## ordered GeTe₀.₅Se₀.₅ (space group R3m, No. 160)
r²SCAN results
density: 5.33 g/cm³
energy above competing phases: 16 meV/atom
cohesive energy: 3.27 eV/atom

## Hf2CI2 (space group P-3m1)
HSE06 results
computed band gap: 0.0 eV

## PtBe12 (space group I4/mmm), (211) surface
r²SCAN results
work function: 4.8 eV

## TlSrVO4 (space group P212121)
r²SCAN results
volume: 16 Å³/atom
expt.: volume = 15.83 Å³/atom (diffraction)

## AlReRuSi₂ (space group Cmcm, No. 63)
r²SCAN results
net magnetic moment: 0.0 μB/atom

## AsBeGaTe (space group R3m, No. 160)
r²SCAN results
formation energy: -0.4 eV/atom

## F₄₈GeS₇Sn₃₂ (space group R3, No. 146)
optB86b-vdW results
computed band gap: 0.6 eV

## CdO₃Ra₂ (space group Immm, No. 71)
HSE06 results
computed least direct gap: 1.81 eV
computed band gap with spin-orbit coupling: 1.55 eV